First-principles data

| Compound | Space group | Case | Theory | Volume [Å³ per atom] | expt. |
|---|---|---|---|---|---|
| PbHfO3 | R3m | P = 10 GPa | PET-MAD-S 1.6 (machine-learned potential) | 14 | PbHfO3 (Pbam) at ambient pressure: volume 14.12 Å³/atom (diffraction) |
| MgZn3Se4 | P-43m | - | DFT-r2SCAN | 24 | - |
| Ru | Cmcm | - | DFT-HSE06 | 13 | Ru (P63/mmc): volume 13.57 Å³/atom (diffraction) |
| Ca2Ir | Fm-3m | - | DFT (LDA) | 25 | - |
| RhSn | P63/mmc | - | optB88-vdW | 20 | RhSn (P213): volume 16.90 Å³/atom (diffraction) |
| TiTa2Ru | I4/mmm | - | DFT-r2SCAN | 16 | - |
| Sn2PtS3Se3 | P3m1 | +2.4% uniaxial strain along [0001] | rVV10 | 24 | - |
| Mg3ZnO4 | Pmmm | - | DFT-r2SCAN | 9 | - |
| In2TeSe | Ima2 | - | PET-OMAD-S (machine-learned potential) | 29 | - |
| TiRh2 | P2/m | - | DFT-r2SCAN | 14 | - |
| Ca2AuZn3 | Cm | - | PET-OMat-S (machine-learned potential) | 22 | - |
| NbPt3 | Fmmm | - | DFT-PBEsol | 15 | NbPt3 (P21/m): volume 15.35 Å³/atom (diffraction) |